Calculated properties

Within GFN1-xTB (tight binding), a sheet of TiSSe (+1% biaxial strain in its plane) is found to have an E_strain of 0.908 meV/atom and an average in-plane stress (tensile positive) of 0.466 N/m.
RuCo3GeSi3 in No. 146 was studied in PBE, where its volume per atom equals 12 Å3/atom.
AgAu2N in P4/mmm (+1% biaxial strain in the (001) plane) was studied in PBEsol, where its unit-cell parameter c equals 4.304 angstrom, its calculated density equals 11.13 g/cm³, its longest N bond length in the first coordination shell equals 2.152 angstrom and its strain perpendicular to the (001) plane equals -0.638 %.
Within PBE, a nanosheet of molybdenum ditelluride (-2.4% biaxial strain in its plane) (remark: without LO-TO splitting) is found to have a top zone-centre optical mode of 288 cm⁻¹.
Within LDA, SnZrBa2O6 in No. 123 is found to have a calculated lowest direct band-gap energy E_dir of 2.574 eV. When BaZr0.5Sn0.5O3 (alloy, Pm-3m) is measured, the band gap is 4.2 eV (UV-vis diffuse reflectance at room temperature).
Within LDA, AsTaO4 in Cmmm (at 4.5 GPa) is found to have a calculated lowest direct band-gap energy E_dir of 0.909 eV.
Ge7Si3 in R3m (+4.5% uniaxial strain along [0001], other dimensions held) was studied in Tersoff (force field), where its E_strain equals 22.34 meV/atom and its uniaxial tensile stress (negative in compression) equals 7.003 GPa.
manganese(II) bromide in No. 12 was studied in rev-vdW-DF2, where its a equals 6.626 angstrom, its length of lattice vector b equals 3.822 angstrom, its unit-cell parameter c equals 6.208 angstrom, its calculated density equals 4.536 g/cm³, its ⟨dNN⟩ equals 2.673 angstrom and its lattice angle β of the conventional cell equals 90.23 deg. As measured, MnBr2 (P-3m1) has a density of 4.38 g/cm³ (given as specific gravity).
LiNa5Se6 in No. 189 (+0.8% uniaxial strain along [001]) was studied in PBEsol, where its density of states within about 0.4 eV of the Fermi energy equals 0.285 states/eV per atom, its E_strain equals 0.160 meV/atom and its uniaxial tensile stress (negative in compression) equals 0.292 GPa.
Within PBE, ordered Sn0.5Si0.5O2 in No. 65 is found to have a K0 of 222 GPa.
Within rev-vdW-DF2, MoVSe3Te in No. 156 is found to have a maximum atom-resolved spin moment of 0.768 μB.
VAlTe4 in No. 187 was studied in LDA, where its density of states within about 0.2 eV of the Fermi energy equals 0.575 states/eV per atom, its degree of spin polarisation around EF equals -30.30 % and its maximum atom-resolved spin moment equals 1.111 μB.